DFT results

Compound & Symmetry & Case & experiment & Functional & Average volume per atom [Å³ per atom] \\
\hline
SrNa$_{2}$GeBr$_{6}$ & No. 146 & - & - & r2SCAN & 32 \\
Ni2ZnGe & Fm-3m & - & - & r2SCAN & 12 \\
SbSeBr & P3m1 & - & - & r2SCAN+D3(BJ) & 30 \\
GaCuTa$_{4}$ & No. 97 & - & - & PBEsol & 16 \\
Al$_{3}$GaAs$_{3}$Sb & No. 156 & (0001) in-plane biaxial strain of -2.4% & - & r2SCAN & 24 \\
SnIrSr & No. 129 & - & - & HSE06 & 26 \\
AlInZnO$_{4}$ & No. 74 & - & - & r2SCAN & 11 \\
Rh4Sn3Pb5 & P-43m & -1.2% uniaxial strain along [110] & - & HSEsol+SOC & 22 \\
TiNaKF$_{6}$ & No. 149 & (10-10) in-plane biaxial strain of +3% & - & PBEsol & 17 \\
SnSr$_{2}$O$_{4}$ & No. 64 & - & - & rigid-ion Morse (force field) & 15 \\
H$_{4}$SnAs$_{2}$F$_{2}$ & No. 12 & - & - & r2SCAN+D3(BJ) & 15 \\
Mg$_{2}$BrI$_{3}$ & No. 6 & ε_[010] = -1.5%, uniaxial & - & MACE-MPA-0+D3(BJ) (machine-learned potential) & 32 \\
Sr2ScAuO6 & Fm-3m & - & - & Hartree-Fock & 13 \\
Rb2PtF6 & Fm-3m & - & - & PBEsol & 18 \\
SnLiCsBr$_{4}$Cl$_{2}$ & No. 5 & - & - & MACE-MPA-0+D3(BJ) (machine-learned potential) & 35 \\
V$_{2}$ScB$_{6}$ & No. 191 & - & - & PET-OMat-S (machine-learned potential) & 8 \\
NbLa$_{2}$LiO$_{6}$ & No. 14 & - & - & PBEsol & 13 \\
Ba$_{4}$P$_{2}$IBr & No. 10 & - & - & r2SCAN+D4 & 39 \\
Ga$_{2}$Pt$_{2}$ScMg & No. 164 & - & - & PBEsol & 16 \\
Au$_{3}$SF$_{2}$ & No. 71 & ε_[100] = +1.6%, uniaxial & - & HSE06+D3(BJ) & 17 \\
In$_{3}$AlSc$_{4}$O$_{12}$ & No. 2 & - & - & PBEsol & 11 \\
InHg$_{2}$AgS$_{4}$ & No. 121 & ε_[001] = +1%, uniaxial & - & r2SCAN+SOC & 25 \\
Ar & Pm-3n & at 6 GPa & - & HSE06+D3 & 26 \\
LiPd$_{7}$ & No. 225 & - & - & r2SCAN+SOC & 15 \\
ScNi2Si2 & I4/mmm & - & - & LDA & 13 \\
ZnCoHf$_{4}$ & No. 123 & - & - & GAM & 19 \\
Al$_{3}$CoRh$_{2}$ & No. 164 & - & - & r2SCAN & 13 \\
SnZrS$_{2}$Te$_{2}$ & No. 156 & ε_[11-20] = -1.5%, uniaxial & - & r2SCAN+D3(BJ) & 27 \\
Hf2Ge & I4/mcm & +4.5% uniaxial strain along [100] & - & r2SCAN & 20 \\
GaHg$_{2}$CuS$_{4}$ & No. 121 & - & - & PET-OMat-S (machine-learned potential) & 23 \\
Ca3AuN & Pm-3m & -2.4% uniaxial strain along [001] & unstrained Ca3AuN (Pm-3m): volume 22.42 Å³/atom (diffraction) & MS-PBEl & 23 \\
Ga$_{2}$Ni$_{4}$HfY & No. 187 & - & - & r2SCAN+rVV10 & 15 \\